formula & symmetry & method & remark & volume [Å³ per atom] & experiment \\
\hline
KHI2 & I4/mcm & PET-OMat-S (machine-learned potential) & - & 37 & - \\
CsRbK2Ca4Sb4 & I4mm & DFT (PBEsol) & - & 39 & - \\
Ag$_{2}$LiO$_{4}$P & I$\bar{4}$ & r2SCAN meta-GGA & - & 12 & - \\
β-bismuth iron oxide & - & r2SCAN meta-GGA & not the ground state & 12 & BiFeO3 (R3c): volume 12.36 Å³/atom (296 K, diffraction) \\
Al$_{2}$Ba$_{3}$GaIr$_{3}$Sr$_{3}$ & Cm & PET-OMat-S (machine-learned potential) & - & 35 & - \\
Ba$_{2}$SSe$_{3}$Zn$_{2}$ & Pm & DFT (PBEsol) & - & 33 & - \\
perovskite calcium titanium trioxide & Pnma & r2SCAN meta-GGA & - & 11 & volume 11.17 Å³/atom (298 K, diffraction) \\
diantimony triselenide & P$\bar{3}$m1 & r²SCAN+D3(BJ) & - & 27 & Sb2Se3 (Pnma): volume 26.92 Å³/atom (diffraction) \\
IrPt$_{8}$ & I4/mmm & PET-OMat-S (machine-learned potential) & - & 16 & - \\
Ti3Ru2Rh & P4/mmm & r2SCAN meta-GGA & - & 15 & - \\
InNO$_{2}$ & P3$_{1}$21 & r2SCAN meta-GGA & - & 15 & - \\
strontium yttrate & Fd$\bar{3}$m & DFT (PBEsol) & - & 16 & SrY2O4 (Pnma): volume 14.58 Å³/atom (diffraction) \\
Y3Ge2 & P4/mbm & r2SCAN meta-GGA & - & 25 & - \\
As$_{4}$S$_{3}$Te$_{3}$ & Cm & PET-OMat-S+D3(BJ) (machine-learned potential) & - & 24 & - \\
CoGe$_{2}$IrTa$_{2}$ & Pmc2$_{1}$ & DFT (PBEsol) & - & 14 & - \\
MgNi3F8 & R-3m & r²SCAN+rVV10 & - & 11 & - \\
Ba2PtNi & R3m & DFT (PBEsol) & - & 33 & - \\
CaRbSb & P4/nmm & r2SCAN meta-GGA & - & 41 & - \\
CeInPt$_{4}$ & F$\bar{4}$3m & DFT (PBEsol) & - & 18 & - \\
La$_{4}$NiPd$_{2}$Pt & Pmm2 & HISS & - & 25 & - \\
AgBa$_{4}$F$_{4}$Li$_{2}$NaTe$_{4}$ & I$\bar{4}$2m & DFT (PBEsol) & - & 25 & - \\
SSb$_{2}$W & C2/m & DFT (PBEsol) & - & 23 & - \\
Br$_{6}$K$_{2}$S & Fm$\bar{3}$m & WC & - & 29 & - \\
MoNi$_{2}$V$_{4}$W & Cmmm & DFT (PBEsol) & - & 13 & - \\